DFT results

[PET-OMAD-S+D3(BJ) (machine-learned potential)] C7H5Bi in Pc: compression modulus = 16 GPa
[DFT-r2SCAN] CdCu2O3 in Cmmm: mean atomic volume = 12 Å³ per atom
[PET-OMat-S+D3(BJ) (machine-learned potential)] Rb₂LiAsF₆ in Fm3̄m, ε_[001] = -2.4%, uniaxial: mean atomic volume = 15 Å³ per atom
[DFT-r2SCAN] famatinite (Cu₃SbS₄), ε_[110] = -0.8%, uniaxial: length of lattice vector a = 5.349 Å, length of lattice vector c = 10.80 Å, crystal density = 4.737 g/cm3, mean nearest-neighbor separation = 2.305 Å, minimum first-shell distance around S = 2.285 Å, longest S–X distance (X = first-shell neighbor) = 2.439 Å [experiment: unstrained Cu3SbS4 (I-42m): a = 5.38 Å (X-ray powder photographs); unstrained Cu3SbS4 (famatinite, I-42m): density = 4.66 g/cm³]